Computed values

DFT-HSE06 run on ordered In₀.₅Al₀.₅P (P4̄m2) finished: calculated smallest valence-to-conduction band separation at the same k-point = 2.48 eV, theoretical density = 3.69 g cm⁻³, decomposition energy ΔE_d (compound minus competing phases) = 16 meV/atom; vs experimental value: In0.5Al0.5P (alloy, F-43m): smallest direct gap 2.61 eV (film, 6e+17 carriers per cm³, p-type cladding layer in laser structure, photoreflectance)
DFT-HSE06 run on RbK2ScV2O8 (P-3m1) finished: calculated smallest valence-to-conduction band separation at the same k-point = 4.81 eV
DFT-HSE06 run on RhAs2 (P21/c) finished: calculated smallest valence-to-conduction band separation at the same k-point = 0.76 eV, calculated energy gap including spin-orbit interaction = 0.70 eV; vs experimental value: optical gap 1.15 eV (powder, 298 K, diffuse reflectance), optical gap 1.15 eV (300 K, direct)
DFT-HSE06 run on La₂ZnTiO₆ (P2₁/c) finished: calculated smallest valence-to-conduction band separation at the same k-point = 4.70 eV; vs experimental value: band gap 3.9 eV (powder, diffuse reflectance)
DFT-HSE06 run on K2NiF4-type Ca₂SiO₄ finished: calculated smallest valence-to-conduction band separation at the same k-point = 6.95 eV
DFT-HSE06 run on ordered In₀.₇₅Ga₀.₂₅Sb (P4̄3m) finished: calculated smallest valence-to-conduction band separation at the same k-point = 0.40 eV
HSE06+D3 run on GaPSe2S2 (P222) finished: calculated smallest valence-to-conduction band separation at the same k-point = 2.85 eV, calculated energy gap including spin-orbit interaction = 2.55 eV, theoretical density = 3.50 g cm⁻³, decomposition energy ΔE_d (compound minus competing phases) = 59 meV/atom
r²SCAN+U+rVV10 run on InCr(BO₃)₂ (R3̄) finished: calculated smallest valence-to-conduction band separation at the same k-point = 3.56 eV, calculated energy gap including spin-orbit interaction = 3.54 eV
DFT-HSE06 run on BaPr2PdO5 (P4/mbm) (remark: 4f levels left out) finished: calculated smallest valence-to-conduction band separation at the same k-point = 4.21 eV
DFT-HSE06 run on ordered Hg₀.₅Cd₀.₅O (C2/m) finished: calculated smallest valence-to-conduction band separation at the same k-point = 1.99 eV
DFT-HSE06 run on Pb₂MoO₅ (C2/m) finished: calculated smallest valence-to-conduction band separation at the same k-point = 4.07 eV
DFT-HSE06 run on KYGeS₄ (P2₁) finished: calculated smallest valence-to-conduction band separation at the same k-point = 3.56 eV; vs experimental value: band gap 3.15 eV
r²SCANh run on ordered AgGaTe₀.₅S₁.₅ (C2) finished: calculated smallest valence-to-conduction band separation at the same k-point = 1.97 eV, calculated energy gap including spin-orbit interaction = 1.94 eV, theoretical density = 5.11 g cm⁻³, decomposition energy ΔE_d (compound minus competing phases) = 26 meV/atom
DFT-r2SCAN run on linnaeite (Co₃S₄) finished: calculated smallest valence-to-conduction band separation at the same k-point = 0.62 eV
DFT-HSE06 run on MgTa₂O₆ (Pbcn) finished: calculated smallest valence-to-conduction band separation at the same k-point = 5.89 eV, calculated energy gap including spin-orbit interaction = 5.78 eV; vs experimental value: MgTa2O6 (P42/mnm): optical gap 4.28 eV (at an unstated temperature, from the absorption edge in transmission, on a single crystal), band gap 4.28 eV (absorption edge in optical transmission)
DFT-HSE06 run on C₄H₄N₂S₂ (P2₁/c) finished: calculated smallest valence-to-conduction band separation at the same k-point = 3.37 eV
DFT-HSE06 run on CaAs2O6 (P-31m) finished: calculated smallest valence-to-conduction band separation at the same k-point = 6.16 eV, calculated energy gap including spin-orbit interaction = 5.85 eV, theoretical density = 4.60 g cm⁻³, decomposition energy ΔE_d (compound minus competing phases) = -69 meV/atom
DFT-HSE06 run on Sc2O3 (R-3c) finished: calculated smallest valence-to-conduction band separation at the same k-point = 6.19 eV, theoretical density = 3.94 g cm⁻³, decomposition energy ΔE_d (compound minus competing phases) = 40 meV/atom; vs experimental value: Sc2O3 (Ia-3): band gap 5.7 eV; Sc2O3 (cubic, Ia-3): density 3.864 g/cm³ (298 K)
DFT-HSE06 run on ordered Mg₀.₄Hg₀.₂Zn₀.₄Se (Cm) finished: calculated smallest valence-to-conduction band separation at the same k-point = 2.05 eV
DFT-HSE06 run on LaAsP₄ (P2₁/m) finished: calculated smallest valence-to-conduction band separation at the same k-point = 1.42 eV
DFT-HSE06 run on Gd₂ZrO₅ (Cmcm) finished: calculated smallest valence-to-conduction band separation at the same k-point = 5.59 eV, theoretical density = 6.26 g cm⁻³, decomposition energy ΔE_d (compound minus competing phases) = 34 meV/atom
DFT-HSE06 run on K₂GeAs₂ (Ibam) finished: calculated smallest valence-to-conduction band separation at the same k-point = 1.69 eV
DFT-HSE06 run on In₃AsSe₃ (R3m) finished: calculated smallest valence-to-conduction band separation at the same k-point = 1.40 eV, calculated energy gap including spin-orbit interaction = 1.32 eV
r²SCAN+rVV10 run on ordered Mg₀.₅Cd₀.₅Te₀.₂₅Se₀.₇₅ (C2) finished: calculated smallest valence-to-conduction band separation at the same k-point = 1.97 eV